Calculations on MgGaAlSe4 (I-4) (at 2 GPa) with HSE yield a calculated band gap of 3.45 eV.

With GGA-PBEsol, we obtain for TiAl2CaO6 (P4/mmm, No. 123) an electron effective mass m* of 0.86 mₑ.

With GGA-PBEsol, we obtain for natisite-type TiLi2SiO5 (+0.75% biaxial strain in the (001) plane) a lowest Γ-point phonon frequency excluding acoustic modes (imaginary reported as negative) of -25.13 1/cm, a mean high-frequency relative permittivity of 3.618, a direction-averaged n(0) of 1.902 and a double refraction (ne − no) of -0.060.

Calculations on BiTe (P63/mmc, No. 194) (started as NiAs type) with PET-OMat-S (machine-learned potential) (remark: doubtful: it includes the strain energy of another functional's geometry) yield a ΔE relative to P-3m1 of 164.7 meV/atom.

Calculations on AlIn2SbAs2 (P3m1, No. 156) (+0.8% biaxial strain in the (0001) plane) with GGA-PBEsol yield a lattice constant a of 4.345 angstrom, a lattice parameter c of 10.54 angstrom, a density ρ of 5.090 g/cm3, a nearest-neighbor distance averaged over all atoms of 2.590 angstrom, a minimum distance from As to its nearest neighbors of 2.456 angstrom and a maximum distance from As to its first-shell neighbors of 2.652 angstrom.

Calculations on InAlSc8N10 (R-3m, No. 166) with GGA-PBE yield a volume of 11.4 Å3/atom.

Calculations on NbTaLi2O6 (R3, No. 146) (+2% uniaxial strain along [0001], other dimensions held) with GGA-PBEsol yield a nearest-neighbor distance averaged over all atoms of 1.935 angstrom, a minimum distance from Nb to its nearest neighbors of 1.897 angstrom and a maximum distance from Nb to its first-shell neighbors of 2.107 angstrom.

Calculations on RbLiPb2Cl6 (P4/mmm) with RPBE yield a volume of 38.7 Å3/atom.

With HSE06@PBE, we obtain for CdSSe4 (Pmn21, No. 31) a calculated band gap of 1.45 eV.

Calculations on ZrLi8O6 (R-3, No. 148) with mBJ yield a harmonic mean of the directional hole effective masses of 1.944 mₑ.

With PBE+U, we obtain for BiCo2NaO6 (P4mm, No. 99) a volume of 12.8 Å3/atom.

With GGA-PBEsol, we obtain for InLiCs2I6 (P4/mmm, No. 123) a volume of 41.0 Å3/atom.

With GGA-PBE, we obtain for Al2W (Fm-3m, No. 225) (on the lattice of TaAl2) a nearest-neighbor distance averaged over all atoms of 2.713 angstrom and an avg. NN distance at the W site (8 neighbors) of 2.713 angstrom.

Calculations on Tl3VSe4 (I-43m) (-4.5% biaxial strain in the (001) plane) with LDA yield an E_strained − E_unstrained of 24.59 meV/atom and a mean in-plane normal stress in the tension-positive convention of -3.424 GPa.

Calculations on Ni4Pd3Ge4Si (I4mm, No. 107) with AM05 (remark: doubtful: it includes the strain energy of another functional's geometry) yield an E_form of -0.36 eV per atom.

With PBE+D4, we obtain for cubic InP (F-43m, No. 216) a volume of 25.5 Å3/atom. In the lab, it shows a volume of 25.03 Å³/atom (diffraction).

With GGA-PBEsol, we obtain for Sn2ZnMgO6 (R3, No. 146) (+2% biaxial strain in the (0001) plane, other dimensions held) a nearest-neighbor distance averaged over all atoms of 2.062 angstrom, a minimum distance from Zn to its nearest neighbors of 2.057 angstrom and a maximum distance from Zn to its first-shell neighbors of 2.057 angstrom.

Calculations on matlockite-type SmOCl (+1.6% biaxial strain in the (110) plane) with HSE yield a maximum local spin moment of 4.890 Bohr magnetons.

With PBEsol+U, we obtain for HfGeSi2O8 (Immm, No. 71) (on the lattice of HfSnSi2O8) an electron effective mass m* of 0.31 mₑ.

With LDA, we obtain for MoWTe4 (P-3m1, No. 164) (+1.6% biaxial strain in the (0001) plane, other dimensions held) a calculated band gap of 0.69 eV.

Calculations on MgGeO3 (I4/mcm, No. 140) (at 10 GPa) with GGA-PBE yield a calculated smallest direct gap of 2.821 eV. As measured, MgGeO3 (Pbca) at ambient pressure has an optical gap of 5.68 eV (polycrystal, 295 K, diffuse reflectance).

With GLLB-SC, we obtain for rock-salt KBr an electron effective mass m* of 0.44 mₑ. As measured, KBr (Fm-3m) has an electron mass of 0.7 m_e (polaron mass, low temperature, cyclotron resonance).

Calculations on ZnK4P2 (R-3m, No. 166) (+1% biaxial strain in the (0001) plane) with GGA-PBE yield a strain component in the direction normal to (0001) of -0.339 %.

With GGA-PBEsol, we obtain for CrLaGe3 (P63/mmc, No. 194) a density of electronic states g(E) within roughly 0.2 eV on either side of the Fermi level of 0.346 states/eV per atom, a spin polarisation in the vicinity of the Fermi level of -57.32 % and a maximum local spin moment of 1.326 Bohr magnetons. When it is measured, the ordered moment is 1.22 μB (hexagonal BaNiO3-type, for Cr, neutron diffraction).

With PET-OMAD-S (machine-learned potential), we obtain for GaScN2 (P4/mmm, No. 123) (-1.6% uniaxial strain along [100]) an E_strained − E_unstrained of 3.504 meV/atom and a uniaxial stress (tension positive) of -6.911 GPa.

Calculations on SnMgO3 (R32, No. 155) with HSE06@PBE yield a calculated smallest direct gap of 4.048 eV.

With SevenNet-l3i5+D3(BJ) (machine-learned potential), we obtain for tetragonal TiPbO3 (P4mm, No. 99) a lowest Γ-point phonon frequency excluding acoustic modes (imaginary reported as negative) of 85.83 1/cm.

Calculations on CoRuTaTi (P4mm, No. 99) with r²SCAN yield a lattice constant a of 3.075 angstrom, a lattice parameter c of 6.171 angstrom, a density ρ of 11.06 g/cm3 and a nearest-neighbor distance averaged over all atoms of 2.645 angstrom.

With GGA-PBE, we obtain for Zn2Hg3MgS6 (P3m1, No. 156) (-1.5% uniaxial strain along [0001]) an E_strained − E_unstrained of 1.430 meV/atom and a uniaxial stress (tension positive) of -1.181 GPa.

With GGA-PBEsol, we obtain for ZrHfSi2O8 (C222, No. 21) a density ρ of 5.582 g/cm3, a nearest-neighbor distance averaged over all atoms of 1.827 angstrom, a lattice constant a of 5.243 angstrom, a cell length b of 9.823 angstrom, a lattice parameter c of 5.243 angstrom and an avg. NN distance at the Si site (6 neighbors) of 1.831 angstrom.

With LDA, we obtain for In3AsSb2 (P3m1) a calculated band gap of 0.00 eV.

With PBE+D3(BJ), we obtain for ZrHfS4 (C2/m, No. 12) (+0.5% biaxial strain in the (100) plane) (remark: doubtful) an electron effective mass m* of 0.60 mₑ.